[DFT-PBEsol] Rb2K2CdP2 (R-3m, rhombohedral): mean atomic volume = 37.1 Å³ per atom
[vdW-DF3-opt1] GaBi4Se7 (P-3m1, trigonal) (remark: doubtful: it includes the strain energy of another functional's geometry): formation energy from the elements = -0.36 eV per atom
[DFT-PBEsol] Fe5Si (P-62m, hexagonal), +1% equibiaxial strain in (0001), other strain components zero: mean nearest-neighbor separation = 2.438 Å, d_min(Si–first shell) = 2.436 Å, maximum first-shell Si–neighbour separation r_max = 2.463 Å
[DFT-PBEsol] Nb2NiSb (P2_1/m, monoclinic), with the lattice vectors of Nb2NiAs: bulk modulus = 289 GPa
[DFT-HSE06] ZrFeRhGa (F-43m, cubic) (remark: doubtful: it includes the strain energy of another functional's geometry): formation energy from the elements = -0.54 eV per atom
[DFT-PBEsol] SrC2 (C2/m, monoclinic): mean atomic volume = 18.8 Å³ per atom [experimental value: SrC2 (I4/mmm): volume 19.09 Å³/atom (diffraction)]
[DFT-HSE06] BiTl2FeO6 (R3, rhombohedral) (remark: not the ground state): mean atomic volume = 13.6 Å³ per atom
[PET-OMAD-S+D3(BJ) (machine-learned potential)] Li2ZnSiSe2Te2 (C2, monoclinic): bulk modulus = 39 GPa
[DFT-PBEsol] GdMnSi (P4/nmm, tetragonal), ε_biax = +1% in the (100) plane: electronic DOS in a window of about ±0.2 eV centered on the Fermi energy = 0.649 states/eV per atom, degree of spin polarisation around EF = -1.26 %, largest atomic spin magnetic moment = 6.905 μB, elastic strain energy = 1.232 meV atom⁻¹, mean biaxial stress (tension positive) = 1.192 GPa
[HLE17] AlB2-type TiB2 (P6/mmm, hexagonal), applied [1-100]–[11-20] shear of +3.38%: electronic DOS in a window of about ±0.2 eV centered on the Fermi energy = 0.149 states/eV per atom
[DFT-r2SCAN] Sc3RuIr2Al3 (P-62m, hexagonal), -1.2% uniaxial strain parallel to [0001]: mean atomic volume = 16.6 Å³ per atom
[HSEsol] Sc4CP2 (I4/mmm): calculated energy band gap = 0.00 eV
[AM05] CaSF (C2/m) (remark: doubtful): directionally averaged hole effective mass (harmonic mean) = 3.744 m0
[rVV10] TaWSi2 (R-3m, rhombohedral): electronic DOS in a window of about ±0.2 eV centered on the Fermi energy = 0.735 states/eV per atom, average Fermi velocity = 4.600 10⁵ m/s
[WC] Mg6ZnGa2 (P-62m, hexagonal): electronic DOS in a window of about ±0.2 eV centered on the Fermi energy = 0.460 states/eV per atom
[BLYP] BaSrZr2O6 (R3m), at 5 GPa: calculated energy band gap = 3.50 eV
[DFT-PBEsol] Ta2Al (I4/mmm): mean atomic volume = 17.0 Å³ per atom
[r2SCAN+D3(BJ)] C10H16N2O2 (P-1, triclinic), P = 0.5 GPa (remark: doubtful: the cell may not be fully relaxed; without LO-TO splitting): highest optical phonon frequency at Γ = 3453 cm^-1
[DFT-HSE06] MgCd2ZnTe4 (R3m, rhombohedral): calculated minimum direct energy gap = 1.820 eV
[DFT-HSE06] Li3CuCl6 (R3, rhombohedral): mean atomic volume = 19.2 Å³ per atom
[DFT-r2SCAN] Pd4Co5 (I4/mmm), spins ferromagnetic: mean atomic volume = 12.9 Å³ per atom
[HSE03] ScCuSe2 (R-3m, rhombohedral): effective mass of electrons = 0.70 m0
[PBEsol+DMFT] Cd5MnPt6 (Immm, orthorhombic): maximum PM-phase persistent d-shell moment = 4.033 μB, maximum instantaneous local moment of a d shell = 4.117 μB
[PBEsol+SOC] Ni8Al (I4/mmm, tetragonal): electronic DOS in a window of about ±0.2 eV centered on the Fermi energy = 1.364 states/eV per atom, largest atomic spin magnetic moment = 0.394 μB, maximum on-site orbital magnetic moment (absolute value) = 0.029 μB
[r2SCAN+rVV10] HfTa2TiO8 (P2/m, monoclinic), P = 7.5 GPa: net spin moment = 0.16 μ_B/atom
[DFT-r2SCAN] SrSn3Ti4O12 (Amm2, orthorhombic), -1% uniaxial strain parallel to [010] (remark: doubtful): directionally averaged hole effective mass (harmonic mean) = 0.887 m0
[DFT-PBEsol] TaMnIrNi (Pmmm, orthorhombic): mean atomic volume = 13.2 Å³ per atom
[DFT-r2SCAN] GdInS2 (R-3m, rhombohedral): frequency of the lowest Γ-point optical mode (negative values denote imaginary frequencies) = 38.52 cm^-1
[DFT-r2SCAN] Pt3Se (Cmcm, orthorhombic), P = 4 GPa: electronic DOS in a window of about ±0.2 eV centered on the Fermi energy = 0.634 states/eV per atom
[DFT (LDA)] HfAl2F8 (C2/m, monoclinic): formation energy from the elements = -3.61 eV per atom
[DFT-PBEsol] ScGaAl2P4 (C2/m): mean atomic volume = 16.8 Å³ per atom
[PET-OMat-S (machine-learned potential)] Lu6P2SbAs3 (Cm, monoclinic): frequency of the lowest Γ-point optical mode (negative values denote imaginary frequencies) = 68.43 cm^-1